Q: What does TM give for lithium titanium oxide (Li$_{2}$TiO$_{3}$) (Cmmm)?
A: The cell volume per atom is 9.2 Å³/atom.
When Li2TiO3 (C2/c) is measured, the volume is 8.86 Å³/atom (diffraction).

Task: estimate the PBEsol result for Hf$_{3}$VCN$_{3}$ (Pmmm).
Answer: cell volume per atom 11.0 Å³/atom

Task: estimate the r2SCAN result for intermetallic TiRu$_{4}$ (I4/m).
Answer: cell volume per atom 14.0 Å³/atom

Task: estimate the SCAN result for intermetallic TaAu (P4/nmm) (4 + 4 superlattice).
Answer: cell volume per atom 17.2 Å³/atom